formula  space group  case  experiment  theory  remark  result
AgLaTiO₄ (silver lanthanum titanium oxide)  I4mm  -  -  SevenNet-l3i5 (machine-learned potential)  -  lowest zone-center optical phonon frequency (negative if imaginary) 50.74 cm⁻¹
MnP-type NiSi  Pnma  -  volume = 12.15 Å³/atom (diffraction)  MACE-MPA-0 (machine-learned potential)  -  volume 12.1 Å3/atom
Co2SiGe  P4/mmm  +2% uniaxial strain along [110]  -  LDA  -  net magnetization 0.20 Bohr magnetons per atom
Cd₂Bi₂Te₅ (cadmium bismuth telluride)  P3̄m1  -  -  rev-vdW-DF2  -  ρ_calc 6.998 g cm⁻³; average nearest-neighbor distance 2.984 Å; a-axis length 4.525 Å; c-axis lattice parameter 17.14 Å; mean distance d_avg of the 3 nearest atoms from the Cd site 2.773 Å
intermetallic GdY₂Ni₃Ga  Cmcm  -  -  PBE+U  -  net magnetization 1.03 Bohr magnetons per atom
kagome FeSn  P6/mmm  -  a = 5.303, c = 4.449 Å (hexagonal)  GGA-PBE  not the ground state  ρ_calc 8.036 g cm⁻³; average nearest-neighbor distance 2.665 Å; a-axis length 5.293 Å; c-axis lattice parameter 4.459 Å; mean distance d_avg of the 6 nearest atoms from the Sn site 2.684 Å
CuI (copper iodide)  -  two-dimensional structure, -3% uniaxial strain in its plane, at right angles to a shortest lattice vector  -  GGA-PBE  -  calculated band gap Eg 2.00 eV
CsLuAg₈Sb₄ (cesium lutetium silver antimonide)  C2/m  -  -  GGA-PBEsol  doubtful: it includes the strain energy of another functional's geometry  formation energy from the elements -0.10 eV atom⁻¹
KBiHf₂O₆ (potassium bismuth hafnium oxide)  P4/mmm  -  -  GGA-PBE  -  volume 14.0 Å3/atom
MgO2  Pa-3  -0.5% biaxial strain in the (110) plane  MgO2 (Pa-3): optical gap = 4.41 eV (nanostructure, UV-Vis absorption)  GGA-PBE  -  calculated minimum direct energy gap 3.801 eV
Fe₂TeSe  R3̄m  -  -  PET-OMat-S (machine-learned potential)  -  volume 16.5 Å3/atom
TaNbCN  P4/mmm  -2.4% biaxial strain in the (100) plane  -  LAK  -  calculated band gap Eg 0.00 eV
Sc₂InGaO₆ (scandium indium gallium oxide)  P3̄m1  -  -  r²SCAN  without LO-TO splitting  highest-frequency Γ mode without LO–TO splitting 668 cm⁻¹
Cu₂BiSbS₄  P2₁/m  -  -  PBE0  -  calculated band gap Eg 2.06 eV
Bi2TaNbO8  Pm  +3% uniaxial strain along [100]  -  GGA-PBEsol  -  largest Ta–ligand distance in the first coordination shell 2.104 Å; mean lateral strain ε_lat -0.270 %
WSSe  -  two-dimensional structure, +2% uniaxial strain along a shortest lattice vector  -  GGA-PBEsol  -  effective mass of electrons 0.30 m_0